Computed values

r2SCAN+rVV10 predicts that tetragonal RbGaTe₂ (space group I4̄2d, no. 122) has a computed band gap of 1.70 eV.

DD-r2SCANH with spin-orbit coupling predicts that rhombohedral ScInI₆ (space group R3, no. 146) has a computed band gap of 2.82 eV.

DFT-r2SCAN predicts that Sr7O(AsO4)4 (space group R-3m) has a computed band gap of 4.02 eV.

DFT-HSE06 gives orthorhombic UTaN₃ (space group Pnma, no. 62) a computed band gap of 0.49 eV.

an optimally tuned hybrid with spin-orbit coupling gives chalcopyrite cadmium silicon diarsenide a computed band gap of 1.72 eV. Experimentally, it has a band gap of 1.55 eV (chalcopyrite, 298 K, direct).

DFT-HSE06 predicts that triclinic NdYGaAlO₆ (space group P1̄, no. 2) (remark: 4f levels left out) has a computed band gap of 6.59 eV.

DFT-HSE06 gives rhombohedral Sc₃CrO₆ (space group R3̄, no. 148) a computed band gap of 5.01 eV.

r2SCANh predicts that cubic strontium tin oxide has a computed band gap of 3.20 eV. Experimentally, SrSnO3 (perovskite, Pnma) has an optical gap of 4.06 eV.

DFT-HSE06 predicts that monoclinic ordered Ga₁.₅Al₀.₅O₃ (space group Cm, no. 8) has a computed band gap of 4.61 eV. Experiment gives Ga1.5Al0.5O3 (alloy, monoclinic beta, C2/m) a band gap of 5.15 eV (film, XPS energy loss onset).

DFT-r2SCAN gives hexagonal FeCoP (space group P6̄2m, no. 189) a computed band gap of 0.00 eV.

DFT-HSE06 gives rhombohedral ordered Mg₀.₂₅Cd₀.₇₅Te (space group R3m, no. 160) a computed band gap of 1.79 eV.

r2SCAN+rVV10 gives YBiO4 (space group I41/a) a computed band gap of 1.42 eV.

r2SCAN+U gives CaLaNiTaO6 (space group Pc) a computed band gap of 4.07 eV.

DFT-HSE06 gives orthorhombic YAlO₃ (yttrium monoaluminate) (space group Pnma, no. 62) a computed band gap of 7.43 eV.

DFT-r2SCAN predicts that tetragonal Ba₂Sc₇Hf₂In₃C₃O₂ (space group P4mm, no. 99) has a computed band gap of 0.00 eV.

DFT-r2SCAN gives rhombohedral NaTi₃O₂N₂ (space group R3̄m, no. 166) a computed band gap of 0.00 eV.